BeGeP2 (space group I-42d, no. 122) was studied in derived from HSE06, and from the study of doping limits (r2SCAN, against HSE06's band edges), where its doping-limit window width equals 1.97 eV.
the ZnBeSi2N4 (010) surface (space group Pc, no. 7) (against: InP) was studied in r2SCAN+rVV10, where its IE (semilocal DFT) equals 6.65 eV and its electron affinity (semilocal DFT) equals 1.72 eV.
A neutral silver monovacancy in AgInTeSe (space group I212121, no. 24) was studied in r2SCAN with the RPA's correction, where its RPA-corrected silver vacancy formation energy equals 0.90 eV.
Within r2SCAN, the KYSiS4 (012) surface (space group P21, no. 4) is found to have a surface energy σ of 0.29 J/m2.
SrGeO2 (space group Pmmn, no. 59) was studied in r2SCAN+rVV10, where its average volume per atom equals 19.0 Å3/atom.
Within r2SCAN, Ca5TiSn4(BO3)10 (space group P-1, no. 2) is found to have a ΔE_f of -2.71 eV/atom.
Within r2SCAN, Na2Pb(C2O4)2 (space group C2/c, no. 15) is found to have a ΔE_f of -1.48 eV/atom.
AgZn2AlS4 (space group I-42m, no. 121) was studied in a hybrid's calculation of manganese's light (HSE06 ΔSCF on r2SCAN+U's structure, scaled to measurement), where its photon energy of Mn(II) emission equals 2.079 eV.
CrSi15(CN2)8N16 (space group P1, no. 1) was studied in r2SCAN, where its bulk elastic modulus equals 87 GPa.
Co2(HPO2S)(HPO3)·2H2O (space group Pca21, no. 29) was studied in HSE06, where its theoretical E_gap equals 4.49 eV.
Na2AgP (space group P63/mmc, no. 194) was studied in r2SCAN, where its G-modulus equals 27 GPa and its Young's modulus of elasticity equals 66 GPa.
Within r2SCAN, the (105) surface of PrRh2Si2 (space group I4/mmm) is found to have a workfunction of 3.70 eV.